Sr3Rh4Pb13 (Pm-3n): theory against experiment

### Volume
| source | value | notes |
|---|---|---|
| experiment | 25.40 Å³/atom | diffraction |
| DFT (r2SCAN) | 26.47 Å³/atom | calculated |